First-principles data

Calculations on InGa₃N₄ (R3m) (+2.25% shear, axes [1-100] and [11-20]) with r2SCAN+D4 yield a theoretical smallest direct gap of 0.911 eV. Experiment gives In0.25Ga0.75N (alloy, wurtzite, P63mc) a band gap of 2.71 eV (film, spectroscopic ellipsometry). With TASK, we obtain for KLaAg2I6 (R3) a theoretical smallest direct gap of 2.852 eV. Calculations on FeSi-type RuGe (uniaxial [001] strain of -2%) with PBEsol (remark: doubtful: the gap is so narrow that the bands may be crossed or inverted) yield a theoretical smallest direct gap of 0.221 eV. When unstrained RuGe (B20 cubic, P213) is measured, the band gap is 0.15 eV (ceramic, electrical resistivity). With TASK, we obtain for gallium nitride (P4₂/mnm) a theoretical smallest direct gap of 3.184 eV. In experiments on GaN (wurtzite, P63mc), the band gap is 3.44 eV (300 K). With LDA, we obtain for K₂PdSe₂ (Immm) a theoretical smallest direct gap of 1.303 eV. With evGW0@r2SCAN, we obtain for Cs₂Ge₂BrCl₅ (Cm) a theoretical smallest direct gap of 4.874 eV. Calculations on AlBN₂ (Pm) (ε_biax = +3.6% in the (100) plane, all other strains zero) with rev-vdW-DF2 yield a theoretical smallest direct gap of 3.072 eV. Calculations on γ′-gallium selenide (R-3m) with HSE06+D3(BJ) yield a theoretical smallest direct gap of 1.690 eV. Experimentally, GaSe (phase not stated) has a smallest direct gap of 2.13 eV (single crystal, 10 K, direct, at zone centre, n=1 exciton energy plus binding energy, excitonic reflection spectrum). Calculations on Cd₂MgZn₃Se₆ (P1) with HSE06 yield a theoretical smallest direct gap of 2.194 eV. Calculations on CuHg₂ScTe₄ (Cm) with HISS yield a theoretical smallest direct gap of 1.422 eV and a hole effective mass m_h* harmonically averaged over directions of 0.312 m_0. Calculations on Sn₃GeO₈ (C2/m) with HSE06 yield a theoretical smallest direct gap of 2.864 eV. Calculations on WMoSSe₃ (Pmn2₁) with TASK yield a theoretical smallest direct gap of 1.543 eV. With HSE06, we obtain for In2Al5P7 (I-4m2) (on the lattice of In2Al5As7) a theoretical smallest direct gap of 2.224 eV. With HSE06, we obtain for Föppl-structure lithium peroxide (+1.5% shear, axes [0001] and [11-20]) a theoretical smallest direct gap of 4.334 eV. Measurements on unstrained LiO (P63/mmc) find an optical gap of 3.0 eV (powder, 295 K, UV/Vis diffuse reflectance). Calculations on Rb2Hg2TeSe (C2/m) with LDA yield a theoretical smallest direct gap of 1.698 eV. Calculations on Na₂LuScSeS₃ (Pm) with r2SCAN+SOC yield a theoretical smallest direct gap of 1.999 eV. With HSE06, we obtain for CuAu-ordered copper indium sulfide a theoretical smallest direct gap of 1.159 eV. In experiments on CuInS2 (tetragonal, I-42d), the band gap is 1.5 eV (direct). With SCAN, we obtain for thallium bismuth sulfide (R-3m) (P = 1 GPa) a theoretical smallest direct gap of 0.468 eV. In the lab, TlBiS2 (R-3m) at ambient pressure shows a band gap of 0.4 eV. With LDA, we obtain for B₂NP (P-4m2) (P = 4 GPa) a theoretical smallest direct gap of 1.148 eV. Calculations on InGeSbSe₄ (R3m) (+6.75% shear, axes [11-20] and [0001]) with rVV10 (remark: doubtful: the gap is so narrow that the bands may be crossed or inverted) yield a theoretical smallest direct gap of 0.184 eV. Calculations on BaBeSbH (P3m1) (on the lattice of SrBeSbH) with r2SCAN0 yield a theoretical smallest direct gap of 3.519 eV. With rVV10, we obtain for CdAt2 (R-3m) (at 1.5 GPa) a theoretical smallest direct gap of 1.137 eV. Calculations on Hg₂Zn₃STe₄ (R3m) with HISS yield a theoretical smallest direct gap of 0.821 eV and a hole effective mass m_h* harmonically averaged over directions of 0.201 m_0. With rVV10, we obtain for magnesium metastannate (P2₁/m) (ε_biax = +3% in the (001) plane, all other strains zero) a theoretical smallest direct gap of 1.419 eV. With HSE06, we obtain for BeAg2I4 (I-42m) a theoretical smallest direct gap of 3.584 eV. Calculations on SnGe (F-43m) (P = 1.5 GPa) with HSE06 (remark: doubtful) yield a theoretical smallest direct gap of 0.207 eV. With r2SCAN, we obtain for PbTiF₆ (Fm-3m) (uniaxial [001] strain of -1.5%) a theoretical smallest direct gap of 4.131 eV. With HSE06, we obtain for Mg2Zn5S5Te2 (R3m) a theoretical smallest direct gap of 1.223 eV and a hole effective mass m_h* harmonically averaged over directions of 0.335 m_0. Calculations on WSCl4 (P-1) (at 1 GPa) with HISS yield a theoretical smallest direct gap of 3.120 eV. Calculations on Zn₂SnTe₄ (I-4) with RS-DDH yield a theoretical smallest direct gap of 1.036 eV. With HSE06+D3(BJ), we obtain for TaSe₂H (R3m) a theoretical smallest direct gap of 2.598 eV. With GW (G₀W₀@r2SCAN), we obtain for AgIn₂PS₂ (I-4m2) (cell parameters taken from AgIn₂AsS₂) a theoretical smallest direct gap of 0.920 eV.